In the lab, SnMnNi2 (Fm-3m) shows a volume of 13.91 Å³/atom (diffraction). At the r2SCAN+rVV10 level, Heusler SnMnNi2 shows an atomic volume of 13 Å³/atom.
At the r2SCAN+U level, V3MgO4 [P4/mmm, no. 123] shows an atomic volume of 10 Å³/atom.
According to DFT-PBE, VTi [P4/nmm, no. 129] has an atomic volume of 15 Å³/atom.
At the r2SCAN+U level, WK2Cl6 [C2/m, no. 12] shows an atomic volume of 27 Å³/atom.
At the r2SCAN+rVV10 level, Pt3Th3As4 [P3m1, no. 156] shows an atomic volume of 23 Å³/atom.
At the r2SCAN+rVV10 level, Ga2CaTe2Br2 [P3m1, no. 156] (no spin) shows an atomic volume of 31 Å³/atom.
According to hybrid DFT (HSE06), SnCu2Te3 [Cc, no. 9] has an atomic volume of 29 Å³/atom.
Experimentally, LaRuSi (P4/nmm) has a volume of 20.92 Å³/atom (diffraction). At the r2SCAN+rVV10 level, LaRuSi [P4/nmm] shows an atomic volume of 21 Å³/atom.
According to DFT (r2SCAN), Ba5Te3I4 [C2/m] has an atomic volume of 53 Å³/atom.
According to r2SCAN+rVV10, AlAsO3 [R-3, no. 148] has an atomic volume of 12 Å³/atom.
According to DFT (r2SCAN), K2CoFeTe3 [Cm] has an atomic volume of 31 Å³/atom.
According to r2SCAN+D4, C3PN3 [R3m, no. 160] has an atomic volume of 15 Å³/atom.
At the DFT (r2SCAN) level, Pd2PtAg [P4/mmm] shows an atomic volume of 16 Å³/atom.
According to DFT (r2SCAN), Hg3Cs2Te2O10 [C2/m, no. 12] has an atomic volume of 20 Å³/atom.
At the DFT-PBE level, Zr6Os7Si5 [P-62m] shows an atomic volume of 16 Å³/atom.
According to DFT-PBE, MnLaN2 [I-42d, no. 122] has an atomic volume of 14 Å³/atom.